Simulation summary

crystal; space group; system; theory; remark; result; expt.
VCrFe; P4/nmm; -; DFT-r2SCAN; doubtful; net magnetic moment μ 0.50 μB/atom; -
Pb₇S₅SeTe; Imm2; -; SCAN; -; "calculated largest energy gap near the Fermi level 0.392 eV; calculated E_gap (HOMO-LUMO) 0.392 eV"; -
(1 1 0) HfIrSn surface; F4̄3m; thickness t = 8.9 Å; r²SCAN+SOC; doubtful: it includes the strain energy of another functional's geometry; E_surf 1.71 J/m²; -
(0 1 0) R-niobia surface; -; thickness t = 9.6 Å; DFT-PBEsol; -; EA 4.27 eV; Nb2O5 (phase not stated): electron affinity = 4.33 eV
(1 1 0) NaLi₂Sb surface; Fm3̄m; thickness t = 21.5 Å; HISS+SOC; -; E_vac − E_VBM 3.95 eV; -
Cd₂ZnO₃; Imm2; oxygen-site sulfur (next to 3 Cd and 1 Zn), dopant: S, 16.7%; DFT-r2SCAN; -; "calculated largest energy gap near the Fermi level 0.380 eV; calculated E_gap (HOMO-LUMO) 0.380 eV"; -
silicon monotelluride; -; two-dimensional (2D) nanosheet; DFT-HSE06; -; EA 3.70 eV; -
Li₂ReBr₆; P3̄1m; two-dimensional (2D) nanosheet, thickness 1 layer; r²SCAN+rVV10; not the ground state; EA 4.97 eV; -
(1 1 0) α-lithium magnesium nitride surface; F4̄3m; thickness t = 8.8 Å; GW (G0W0@r²SCAN); -; calculated direct band gap 2.997 eV; bulk LiMgN (alloy, Fm-3m): band gap = 3.2 eV (photoacoustic spectroscopy)
Fe₄Pt₂Pd₃; C2/m; -; DFT-PBEsol; -; "density of states N(E) averaged over approximately EF ± 0.2 eV 0.734 states/eV per atom; spin polarisation in the vicinity of the Fermi level -54.26 %; maximum spin magnetic moment on a single atom 3.025 μ_B"; -
SnPb₃HgSe₅; Cm; -; DFT-HSE06; doubtful: the cells may differ in a second way, such as a distortion that only some of them made, so their differences needn't come from the stated change; calculated band-gap energy 0.61 eV; -
La₃NTe₃; C2/m; nitrogen-site oxygen, substituted fraction x = 1/4; MACE-MPA-0 (machine-learned potential); -; substitution energy E_sub -3.18 eV; -
WC-type tungsten mononitride; -; nitrogen-site boron, dopant: B, 12.5%; WC; -; density of states N(E) averaged over approximately EF ± 0.4 eV 0.442 states/eV per atom; -
Ti3Zr2C2N3; C2/m; (100) surface, 13.5 Å film; DFT-PBEsol; -; E_surf 3.83 J/m²; -
Ga4BAs3Sb2; R3m; -; DFT-PBEsol; -; bulk modulus B 69 GPa; -
Nb₄Al₂CN; P3̄m1; -; DFT (LDA); doubtful: it includes the strain energy of another functional's geometry; ΔHf -0.75 eV per atom; -
B19 WIr; Pmma; -; DFT-PBEsol; -; "density of states N(E) averaged over approximately EF ± 0.2 eV 0.608 states/eV per atom; average Fermi velocity 5.888 10⁵ m/s"; -
TaPt₉Cu₂; P4/mmm; tantalum-site niobium, substituted fraction x = 1/4; DFT-PBEsol; -; substitution energy E_sub 0.23 eV; -
(1 0 0) TaCo₂Ni surface; I4̄m2; thickness t = 3.6 Å; PBEsol+SOC; -; work function Φ 4.36 eV; -
CdTe; Pnma; -; DFT-HSE06; -; calculated band-gap energy 1.69 eV; CdTe (F-43m): band gap = 1.45 eV (298 K)
6R-CaSi2; R-3m; Sc substituting for Ca, 1 in 8; DFT-r2SCAN; -; density of states N(E) averaged over approximately EF ± 0.4 eV 0.242 states/eV per atom; -
LaRuCoB₂; I4̄m2; neutral boron vacancy, supercell size: 25 atoms, reference: pure elements; DFT-r2SCAN; -; ΔEf 2.72 eV; -
La₂CuZn₄Al₃; P4̄m2; neutral zinc vacancy (site 3 of 3), 30-atom host supercell; BLYP; -; density of states N(E) averaged over approximately EF ± 0.4 eV 0.542 states/eV per atom; -
CaC₂N₂S₂; C2/c; calcium-site yttrium, dopant: Y, 25%; r²SCAN+D3(BJ)-ATM; doubtful; "net spin magnetization integrated over the cell 0.333 μ_B; maximum spin magnetic moment on a single atom 0.060 μ_B"; -
Yb₅Cu₂Cd; Fmmm; ytterbium-site tantalum (3-fold site), substituted fraction x = 1/20; SevenNet-l3i5 (machine-learned potential); -; substitution energy E_sub 2.50 eV; -
CaYRh₂; P4/mmm; -; DFT-r2SCAN; -; "unit cell dimension a 3.402 Å; unit-cell parameter c 6.859 Å; calculated density 7.003 g/cm³; mean distance to the closest neighbouring atom 2.926 Å; separation of the closest pair of atoms 2.896 Å"; -
MoIrSi; Pnma; silicon-site aluminum, substituted fraction x = 1/8; DFT-r2SCAN; -; substitution energy E_sub 0.74 eV; -
(1 0 1) VNi₈ surface; I4/mmm; thickness t = 9.4 Å; DFT-PBEsol; -; "density of states N(E) averaged over approximately EF ± 0.2 eV 1.361 states/eV per atom; spin polarisation in the vicinity of the Fermi level -39.33 %; maximum spin magnetic moment on a single atom 0.340 μ_B"; -
RuNi₄; I4/m; -; DFT-r2SCAN; -; calculated band-gap energy 0.00 eV; -
Pd₃Au₂Al; Cmmm; -; DFT-HSE06; -; ΔHf -0.57 eV per atom; -
ordered Mg₀.₂₅Zn₀.₅Hg₀.₂₅Se₀.₅Te₀.₅; Pm; -; DFT-HSE06; -; "directional harmonic mean hole mass ⟨1/mh*⟩⁻¹ 0.254 mₑ; mixing energy relative to Zn₃HgSe₂Te₂ and Mg₃HgSe₂Te₂ in the Amm2 structure 7.594 meV per atom"; -
NbMoS₂Se₂; C2/m; two-dimensional (2D) nanosheet, thickness 1 layer; vdW-DF-cx; -; density of states N(E) averaged over approximately EF ± 0.2 eV 0.574 states/eV per atom; -